DFT results

[PBE0@PBE] Li2O (Fm-3m): computed E_g^dir = 7.795 eV
[TPSS] zinc-blende BP (F-43m), +1% uniaxial strain along [111], other dimensions held: computed E_g^dir = 3.381 eV; vs measured: BP (F-43m): smallest direct gap = 4.25 eV (film, photo- and electroreflectance)
[WC] Nowotny–Juza CdLiP: computed E_g^dir = 0.579 eV; vs measured: band gap = 1.3 eV (half-Heusler)
[PBE0@PBE] Al2InBN4 (P-42m): computed E_g^dir = 3.939 eV